## TiPd3 [I4/mmm]
HSE results
calculated bandgap: 0.00 eV

## La4Pt2AuPb [Pmm2]
HSE results
calculated bandgap: 0.00 eV

## FeCo2Pt(110) [P4mm], 5.6 Å thick film
PBEsol+DMFT results
calculated bandgap: 0.00 eV

## MoRh2Al [P4/mmm]
r²SCAN results
calculated bandgap: 0.00 eV

## In3GaPAs3(11-20) [P3m1], 10.5 Å thick film
HISS results
calculated bandgap: 1.89 eV

## Ta5W4Zn, (101)-oriented slab, approximately 13 Å thick, {510} in cubic notation, with niobium replacing the outermost tantalum
HISS results
calculated bandgap: 0.00 eV

## Y3Au2Zn3(010) [Cmcm], 10.3 Å thick film
r2SCAN+SOC results
calculated bandgap: 0.00 eV

## CoPd2 [C2/m]
GGA-PBEsol results
calculated bandgap: 0.00 eV

## ZrRhAs [F-43m], (110) surface, 8.5 Å film
r²SCAN results
calculated bandgap: 0.23 eV

## Ta5Rh [P4/mmm]
HSE results
calculated bandgap: 0.00 eV

## Ga2NP [Cm], (010) surface, 7.0 Å film
r²SCAN results
calculated bandgap: 1.10 eV

## Mg5Bi, (10-10)-oriented slab, ~8 Å thick ({11-20} of the parent hexagonal lattice)
LDA results
calculated bandgap: 0.00 eV

## Hf2CBi [P63/mmc], (11-20) surface, 5.1 Å film
HSE results
calculated bandgap: 0.00 eV

## CsK2AsO4(100) [I-42m], 12.7 Å thick film
HSE results
calculated bandgap: 4.44 eV

## CoPd, (0001)-oriented slab, approximately 8 Å thick, {111} in cubic notation, with platinum replacing the outermost palladium
HSE results
calculated bandgap: 0.00 eV

## TaCo4Al5(110) [P4/mmm], 6.0 Å thick film
HSE results
calculated bandgap: 0.00 eV

## Ir3Rh [Pm-3m], (111) surface, 17.6 Å film
HSE03 results
calculated bandgap: 0.00 eV

## TaMoRuPt [Pmmm]
HISS results
calculated bandgap: 0.00 eV

## MgCd2S3 [Cmc2_1]
r²SCAN results
calculated bandgap: 2.40 eV

## scheelite-type SrCrO4(001), 6.1 Å thick film
HSE results
calculated bandgap: 4.25 eV
observed: bulk SrCrO4 (P21/c): band gap = 2.44 eV (powder, UV-visible diffuse reflectance)

## ordered CdSe0.5S0.5 [P3m1]
mBJ results
calculated bandgap: 2.14 eV

## Ag5In2Sn2 [P-1], (010) surface, 5.1 Å film
HSE results
calculated bandgap: 0.00 eV

## Sc2BiSbO8(010) [Cmmm], 10.4 Å thick film
HISS results
calculated bandgap: 2.87 eV

## MgLuScB6 [P-6m2]
HSE results
calculated bandgap: 0.00 eV

## MoCo3Ni4(100) [I4/mmm], 6.9 Å thick film
r²SCAN results
calculated bandgap: 0.00 eV

## orthorhombic-I ZrO2(010) [Pbca], 10.0 Å thick film
HISS results
calculated bandgap: 5.89 eV
observed: bulk ZrO2 (phase not stated): band gap = 5.8 eV

## SrLaAuGe [F-43m]
HISS+SOC results
calculated bandgap: 0.00 eV

## Zr5Ru(110) [P4/mmm], 9.2 Å thick film
GGA-PBEsol results
calculated bandgap: 0.00 eV

## Mg2WPd9 [P4/mmm]
HSE results
calculated bandgap: 0.00 eV

## Au5Ag2In3(001) [C2/c], 7.7 Å thick film
HSE results
calculated bandgap: 0.00 eV

## Ba2Ga3Ge [P6/mmm]
HISS+SOC results
calculated bandgap: 0.00 eV

## YCoGe2 [Cmcm], (001) surface, 8.2 Å film
HSE results
calculated bandgap: 0.00 eV